Formula; Symmetry; Case; Method; Volume [Å³/atom]; lab value
Bi2GeSb2Te4; P-3m1; -; r2SCAN+D4; 32.3; -
GeBN2Cl; Pca21; -; r2SCAN+rVV10; 14.8; -
Sr2LaScO5; C2/c; -; r²SCAN; 15.5; -
SrSn2; R-3m; -; r2SCAN+rVV10; 33.1; -
MgCr2Si2; I4/mmm; -; r²SCAN; 16.0; -
InN; P63/mmc; -; r²SCAN; 14.8; InN (P63mc): volume = 15.39 Å³/atom (diffraction)
NiGe6; P-3m1; -; r²SCAN; 20.2; -
BeP2 (beryllium diphosphide); I-42d; -; r2SCAN+rVV10; 17.2; -
YFe8Co4; I4/mmm; -; r²SCAN; 12.9; -
MgPtP2; P-3m1; -; r2SCAN+rVV10; 17.0; -
Ba2Sm2Fe4O11; P4/mmm; -; r²SCAN; 12.6; Ba2Sm2Fe4O11 (Pmna): volume = 12.64 Å³/atom (diffraction)
U3Si (triuranium silicide); Immm; non-spin-polarized; r²SCAN; 18.7; U3Si (Pm-3m): volume = 20.52 Å³/atom (diffraction)